Computed values

When the (100) surface of Ca8Mg2In [Imm2] (8.2 Å film) is calculated with PBEsol, the calculated energy band gap is 0.00 eV.
We ran HSE06 on a (001)-cut slab of germanium(IV) oxide (GeO<sub>2</sub>) (~10 Å thick, outermost O replaced by Se) and found that its calculated energy band gap is 0.00 eV.
Experiment gives GaP0.5As0.5 (alloy, F-43m) a band gap of 2.0 eV (300 K). When orthorhombic ordered GaP<sub>0.5</sub>As<sub>0.5</sub> [Pmc2<sub>1</sub>] is calculated with evGW0@r²SCAN, the calculated energy band gap is 1.82 eV.
When hexagonal RuIr [P-6m2] is calculated with r²SCAN+SOC, the calculated energy band gap is 0.00 eV.